Ga5Al3As8 (P3m1) was studied in hybrid DFT (HSE06), where its calculated direct band gap equals 1.645 eV. Within DFT (r2SCAN), ZrNbMo4 intermetallic (No. 164) is found to have a theoretical density of 9.352 g/cm³, a mean nearest-neighbour distance of 2.762 Å, a lattice parameter a of 4.507 Å, a lattice parameter c of 5.733 Å and an average distance from the Zr site to its 8 nearest neighbors of 2.811 Å. Ca2CN2BrI (No. 8) was studied in hybrid DFT (HSE06), where its calculated direct band gap equals 4.879 eV. HgCd4STe4 (R3m) (+1.6% biaxial strain in the (0001) plane, other dimensions held) was studied in Stillinger-Weber (force field) (remark: without LO-TO splitting), where its highest Γ-point phonon frequency equals 320 cm-1. Within MN15-L, Sn2GeSi5 (P-42m) (+1.5% uniaxial strain along [110]) is found to have a calculated bandgap energy of 0.57 eV. SrZn5 (P6/mmm) was studied in DFT (PBEsol), where its minimum optical phonon frequency ω_min at the Γ point (imaginary modes negative) equals 92.66 cm-1. Within DFT (LDA), SnCl2 (C2/m) (+1.2% biaxial strain in the (100) plane) is found to have a strain energy per atom of 0.454 meV/atom and an avg. in-plane stress (+ = tension) of 0.248 GPa. TaW2Mo intermetallic (No. 6) was studied in PET-OMAD-S (machine-learned potential), where its minimum optical phonon frequency ω_min at the Γ point (imaginary modes negative) equals 134.3 cm-1. Within M06-SX, Al2S2Se (No. 44) (keeping the Ga2S2Se lattice) is found to have a calculated bandgap energy of 2.39 eV. Within WC, cesium magnesium cadmium arsenide (Cs2MgCdAs2) (No. 115) is found to have a calculated bandgap energy of 0.57 eV. CaAsN (P21/m) was studied in rev-vdW-DF2, where its enthalpy of formation equals -0.72 eV atom⁻¹. Within BEEF-vdW, A-type Y2O3 is found to have a volume of 13.9 Å3/atom. Measurements on Y2O3 (Ia-3) find a volume of 15.07 Å³/atom (298 K, diffraction). Li2ReCl6 (R-3) was studied in HSE06+D3(BJ), where its calculated bandgap energy equals 2.77 eV. zinc zirconium titanium oxide (Zn2ZrTiO6) (No. 146) was studied in PBE0+SOC, where its volume equals 10.9 Å3/atom. Within DFT (r2SCAN), InGa4NAs4 (No. 160) is found to have a volume of 21.2 Å3/atom. Within DFT (PBEsol), Cs2PbCl2At2 (No. 139) (+2% [110] uniaxial strain, lateral dimensions fixed) is found to have a minimum optical phonon frequency ω_min at the Γ point (imaginary modes negative) of 18.65 cm-1, an average ε∞ of 4.062 and a static refractive index n(0) averaged over directions of 2.015.